First-principles data

Crystal  Symmetry  Case  Method  Remark  Result  expt.
La4OsRhFe2Si8  Cm, No. 8  -  r2SCAN meta-GGA  -  d_min(Rh–first shell) 2.325 Å; longest Rh–neighbour distance in the first coordination sphere 2.383 Å  -
Cs5AuAs2  R-3m, No. 166  -  r2SCAN meta-GGA  -  theoretical band gap 1.1 eV  -
CaFeAs2O6  R3, No. 146  -  PET-OMat-S (machine-learned potential)  without LO-TO splitting  highest Γ-point phonon frequency 695 cm-1  -
La4SnPbO10  P2/m  -  DFT (PBEsol)  -  atomic volume 14 Å³/atom  -
PtGe3S4  Pmmm  -  MS2  -  N(E) within ~0.2 eV of E_F 0.325 states/eV per atom  -
HgSnSe  R3m, No. 160  -  B1WC  -  theoretical band gap 1.6 eV  -
C18H10F3NO6S4  P-1  -  rVV10  -  hole effective mass (harmonic mean over directions) 6.854 mₑ  -
wurtzite InP  P63mc  +1.5% shear strain between [0001] and [1-100]  r2SCAN+D3(BJ)  -  CBM effective mass 0.08 mₑ  InP (P63mc): electron mass 0.078 m_e (nanostructure, along c, magneto-photoluminescence up to 29 T)
BaOsFeO6  P312  -  MS-B86bl  doubtful: the average over energy may be far from the value at the Fermi level itself, and can even change the other way  N(E) within ~0.4 eV of E_F 0.394 states/eV per atom; degree of spin polarisation around E_F -41.64 %  -
MoTi4N5  I4/mmm, No. 139  -  TM  doubtful: it includes the strain energy of another functional's geometry  enthalpy of formation -1.5 eV/atom  -
MoNi7  Fm-3m, No. 225  -  r2SCAN meta-GGA  -  N(E) within ~0.2 eV of E_F 1.030 states/eV per atom; degree of spin polarisation around E_F -33.18 %; maximum local spin moment 0.893 μ_B  -
Na2MgZnF6  R3, No. 146  -  SevenNet-0 (machine-learned potential)  -  arithmetic mean of the Voigt and Reuss shear moduli 28.11 GPa; VRH Young's modulus 73.07 GPa; single-crystal elastic constant C11 107.1 GPa; single-crystal elastic constant C12 50.15 GPa; single-crystal elastic constant C13 38.70 GPa; single-crystal elastic constant C33 84.59 GPa  -
MgFeRh4Al2  P4/mmm  -  DFT-LDA  -  N(E) within ~0.2 eV of E_F 0.239 states/eV per atom; degree of spin polarisation around E_F 5.81 %; maximum local spin moment 3.090 μ_B  -
chalcopyrite CdGeP2  I-42d, No. 122  +0.8% biaxial strain in the (110) plane  HLE17  -  median optical excitation energy 4.183 eV  -
Zr3PtS4Te4  P2/m  -  r2SCAN+rVV10  -  atomic volume 27 Å³/atom  -
A15 V3Pt  Pm-3n  -  r2SCAN+rVV10  -  N(E) within ~0.2 eV of E_F 1.375 states/eV per atom  -
SnSTe  I212121, No. 24  -  r2SCANh  -  atomic volume 35 Å³/atom  -
La2Ir4GeSi3  P-4m2  -3.6% biaxial strain in the (001) plane, other dimensions held  N12  -  total energy per atom referenced to zero strain 64.12 meV/atom; average in-plane stress (tensile positive) -17.59 GPa  -
ScPd2Sb  P63/mmc, No. 194  -  PET-OMat-S (machine-learned potential)  -  enthalpy of formation -0.8 eV/atom  -
CH6N4O4  P21/c, No. 14  at 2 GPa  rVV10  -  atomic volume 8 Å³/atom  CH6N4O4 (P21/c) at ambient pressure: volume 9.09 Å³/atom (296 K, diffraction)
W3TaS6Se2  P3m1, No. 156  -  rVV10  -  atomic volume 20 Å³/atom  -
Na2SnBrI3  I4mm, No. 107  at 6 GPa  r2SCANh  -  theoretical band gap 0.8 eV  -
MgGa3  Pm-3m, No. 221  -  PET-OMat-S (machine-learned potential)  without LO-TO splitting  highest Γ-point phonon frequency 205 cm-1  -
La4TiTeSe2  I4/mmm, No. 139  -  SevenNet-0 (machine-learned potential)  -  enthalpy of formation -1.0 eV/atom  -